Calculated properties

* PbPu2Cl8 [C2/m]: r2SCAN+rVV10 heat of formation -2.1 eV/atom
* Y$_{12}$Ni$_6$Pb intermetallic [Im$\bar{3}$, #204]: r²SCAN Bader partial charge averaged over Y sites 1.25 e, Bader partial charge averaged over Ni sites -1.89 e, Bader partial charge averaged over Pb sites -2.35 e
* C22H22N4NiO4 [P-1]: r2SCAN+rVV10 m$_e$* at 14° from [1$\bar{1}$1] 3.9 m_0, m$_e$* at 17° from [11$\bar{1}$] 12 m_0
* YV$_2$Al$_{20}$ intermetallic [Fd$\bar{3}$m, #227]: r²SCAN theoretical band gap 0.0 eV; vs measured: band gap = 0 eV (a metal, no gap)